Simulation summary

The point defect Co_Ir× (site 1 of 3) in Ir₅Co₃ (space group Cmmm, No. 65) (32-atom simulation cell, Ir-rich chemical potentials) was studied in MS1 (remark: doubtful: it includes the strain energy of another functional's geometry), where its ΔEf equals 0.01 eV.
The point defect Au_Ca in orthorhombic CaGe₂O₅ (1 out of 4) was studied in N12, where its cell spin magnetic moment equals 1 μ_B and its maximum atom-resolved spin moment equals 0.500 μ_B.
cubic BaF2 (space group Fm-3m) was studied in DFT-r2SCAN, where its mean atomic volume equals 19.8 Å³/atom. In the lab, it shows a volume of 19.86 Å³/atom (diffraction).
Within DFT-PBEsol, Ca₂Co₄Ge₃P (space group P4mm, No. 99) is found to have a compression modulus of 104 GPa.
The point defect Na_Sr (10-fold site) in palmierite-type strontium orthovanadate (1 out of 6) was studied in DFT-r2SCAN, where its ΔE_sub equals 5.59 eV.
The point defect Sc_Ir in IrSn₂ (space group Fm3̄m, No. 225) (1 out of 8) was studied in DFT (LDA), where its DOS within ~0.4 eV of EF equals 0.492 states/eV per atom.
Within DFT-r2SCAN, the point defect Cu_Ag in PtAg₃ (space group Pm3̄m, No. 221) (1 out of 24) is found to have a ΔE_sub of 0.17 eV.
La2Ir3Ga (space group R-3m) was studied in DFT-HSE06, where its DOS within ~0.4 eV of EF equals 0.390 states/eV per atom.
The point defect Pb_Al in alpha-cristobalite aluminum phosphate (1 out of 4) was studied in DFT-PBEsol, where its cell spin magnetic moment equals 1 μ_B and its maximum atom-resolved spin moment equals 0.213 μ_B.
Within DFT-HSE06, Ti₄NiPt₃Ge₄ (space group P4̄3m, No. 215) is found to have a D_calc of 9.315 g/cc, an average distance from each atom to its closest neighbor of 2.488 Å, a unit cell dimension a of 5.855 Å, a mean interatomic distance between platinum and its 8 nearest neighbouring atoms of 2.559 Å and a mean interatomic distance between nickel and its 8 nearest neighbouring atoms of 2.465 Å.
2H-MoSSe (space group P63mc) was studied in HSE06@PBE, where its calculated energy band gap equals 1.25 eV. Experimentally, MoSSe (Janus 1H monolayer, P3m1) has an optical gap of 1.75 eV (monolayer, 77 K, photoluminescence).
The point defect Hg_In (next to 4 Hf, 4 In and 4 Mg) in MgHf₂In₃ (space group P4/mmm, No. 123) (16.7% Hg doping) was studied in DFT-PBEsol, where its DOS within ~0.4 eV of EF equals 0.533 states/eV per atom.